Simulation summary

With PBEsol, we obtain for Sc2Ga3 (Immm) (+1.5% biaxial strain in the (100) plane, other dimensions held) a calculated E<sub>gap</sub> of 0.0 eV.
Calculations on monoclinic SbIn<sub>3</sub>O<sub>6</sub> (P2<sub>1</sub>/m) with HSEsol yield a calculated E<sub>gap</sub> of 1.9 eV.
With HSE06, we obtain for NiSi (Pmmn) (+2.25% shear strain between [001] and [010]) a calculated E<sub>gap</sub> of 0.0 eV. In experiments on unstrained NiSi (Pnma), the band gap is 0 eV (a metal, no gap).
With N12-SX, we obtain for tetragonal ZnPbTe<sub>2</sub> (P4/mmm) a calculated E<sub>gap</sub> of 0.0 eV.
With HSE06+D3, we obtain for monoclinic elemental nitrogen (C2/c) (under an applied pressure of 6 GPa) a calculated E<sub>gap</sub> of 8.7 eV. When N2 (Pa-3) is measured, the optical gap is 8.5 eV (film, 6 K, VUV absorption).
Calculations on monoclinic Sn<sub>3</sub>AuNi<sub>2</sub>Pd<sub>6</sub> (C2/m) with PBEsol yield a calculated E<sub>gap</sub> of 0.0 eV.
With v2-sregTM, we obtain for monoclinic zirconium triselenide (P2<sub>1</sub>/m) (+0.8% axial strain in the [001] direction) a calculated E<sub>gap</sub> of 0.6 eV. When unstrained ZrSe3 (ZrSe3 type, P21/m) is measured, the optical gap is 1.2 eV (optical absorption).
Calculations on triclinic Sc<sub>2</sub>GeSe<sub>4</sub> (P1) (ordered, space group P1, 61% unlike pairs) with HSE06 yield a calculated E<sub>gap</sub> of 1.2 eV.